r2SCAN gives BaNaAgSnSe₄ [C2] (at 2 GPa) a me* of 0.27 m₀.
PBEsol gives the Nb-Ir-Co-Al compound NbIrCoAl [P4mm] a calculated bandgap energy of 0.00 eV.
SevenNet-l3i5+D3(BJ) (machine-learned potential) predicts that tetrachlorostannane [P2/c] (+2.4% biaxial strain in the (001) plane, other dimensions held) has a strain energy Es of 2.299 meV per atom and a mean in-plane stress σ∥ (positive = tensile) of 0.506 GPa.
PBEsol gives In₂PSb [R3m] (+1.5% uniaxial strain along [0001], other dimensions held) a density of states N(E) averaged over approximately EF ± 0.2 eV of 0.051 states/eV per atom, a strain energy Es of 1.612 meV per atom and a tension-positive uniaxial stress of 1.478 GPa.
r2SCAN predicts that GdTlSeTe [R3m] has a highest spin magnetic moment among all atomic sites of 7.000 μ_B.
PBE predicts that the titanium platinum nickel silicide Ti₄Pt₃NiSi₈ [Pm] (-2% uniaxial strain along [001]) has a cell volume per atom of 15.3 Å3/atom.
PBE predicts that HfZr2TaN4 [P4mm] (on the lattice of HfZr2VN4) has a calculated bandgap energy of 0.00 eV.
PBE0@PBE predicts that Pb₂SbPO₆ [Fm3̄m] has a calculated bandgap energy of 3.59 eV.
r2SCAN gives RhSbCo₂O₆ [R3] a magnetic moment of 0.00 μB/atom.
PBEsol gives ZnRhP2 [R3m] a calculated density of 5.200 g/cm³, an average distance from each atom to its closest neighbor of 2.261 angstrom, an a-axis lattice constant of 3.763 angstrom, a c-axis length of 17.99 angstrom and an average nearest-neighbor distance at the 4-coordinate Rh site of 2.244 angstrom.
PBE0@PBE gives Si₂GeO₆ [C222] (-0.8% biaxial strain in the (001) plane) a calculated lowest direct bandgap of 7.380 eV.
PBE predicts that AuInO3 [C2/c] (-3% biaxial strain in the (010) plane, other dimensions held) (remark: doubtful) has a directional harmonic mean hole mass ⟨1/mh*⟩⁻¹ of 1.583 m₀.
In experiments on Ti (P63/mmc), the volume is 17.66 Å³/atom (diffraction). LDA predicts that α-titanium [P6₃/mmc] has a cell volume per atom of 16.1 Å3/atom.
PET-OMAD-S (machine-learned potential) predicts that Si₇C₆Ge [Cm] has a cell volume per atom of 11.9 Å3/atom.
LAK gives the Ag-Cu-In compound AgCuIn₂ [Pmm2] (at 8 GPa) a density of states N(E) averaged over approximately EF ± 0.2 eV of 0.235 states/eV per atom and an average Fermi velocity of 9.981 10⁵ m/s.
PBE+D3(BJ) gives Na2InSn [P63/mmc] a cell volume per atom of 28.5 Å3/atom.
MACE-MPA-0 (machine-learned potential) gives In₃Al₂P₂As₃ [R3m] a formation energy from the elements of -0.33 eV per atom.
GLLB-SC gives lead(II) zirconate [P4mm] a calculated bandgap energy of 4.14 eV.
MACE-MPA-0 (machine-learned potential) predicts that the Mn-Fe compound MnFe₂ [P3̄m1] has a compression modulus of 114 GPa.
PBE gives the tungsten molybdenum nitride WMo₃N₄ [P3̄m1] a density of states N(E) averaged over approximately EF ± 0.2 eV of 0.434 states/eV per atom.
rev-vdW-DF2 gives PdBrCl [Cc] (-1% uniaxial strain along [100]) a cell volume per atom of 25.0 Å3/atom.
SevenNet-l3i5 (machine-learned potential) gives YCuOS [P6̄m2] a min. optical phonon freq. at Γ (imag. as negative) of -170.8 cm^-1.
When TiSi2 (Fddd) is measured, the density is 4 g/cm³ (300 K). PBEsol gives titanium disilicide [Fm3̄m] a calculated density of 3.409 g/cm³, an average distance from each atom to its closest neighbor of 2.544 angstrom, an a-axis lattice constant of 5.874 angstrom and an average nearest-neighbor distance at the 8-coordinate Ti site of 2.544 angstrom.
PBE+D3(BJ) gives AlB₅P₆ [Amm2] a cell volume per atom of 16.3 Å3/atom.
PBEsol gives the copper iron vanadium oxide CuFeV₂O₇ [C2] (+1.6% biaxial strain in the (010) plane) a first-shell Fe bond distance (max.) of 2.054 angstrom and an out-of-plane strain ε⊥ for the (010) orientation of -2.004 %.
HSE06@PBE gives MgZn2Te3 [P-4m2] (+4.5% shear strain between [100] and [001]) a calculated lowest direct bandgap of 2.267 eV.
CHGNet 0.3.0 (machine-learned potential) predicts that the hafnium titanium nitride Hf₂TiN₃ [P3̄m1] has a cell volume per atom of 11.0 Å3/atom.
In the lab, unstrained SrS (Fm-3m) shows a volume of 27.14 Å³/atom (diffraction). PET-MAD-S 1.6 (machine-learned potential) gives rock-salt SrS [Fm-3m] (+3% uniaxial strain along [001]) a cell volume per atom of 28.2 Å3/atom.
PBEsol predicts that the Ru-Cu compound RuCu₂ [Fm3̄m] has a magnetic moment of 0.58 μB/atom.
rigid-ion Morse (force field) gives ZnSc2O4 [Fd-3m] (-1% biaxial strain in the (001) plane) a cell volume per atom of 11.7 Å3/atom.
rigid-ion Morse (force field) predicts that the strontium aluminum zirconium oxide SrAl₂ZrO₆ [P4/mmm] (remark: without LO-TO splitting) has a top zone-centre optical mode of 885 cm^-1.
PET-OMAD-S+D3(BJ) (machine-learned potential) predicts that GeSiO₄ [P6₃] (at 12 GPa) has a cell volume per atom of 13.6 Å3/atom.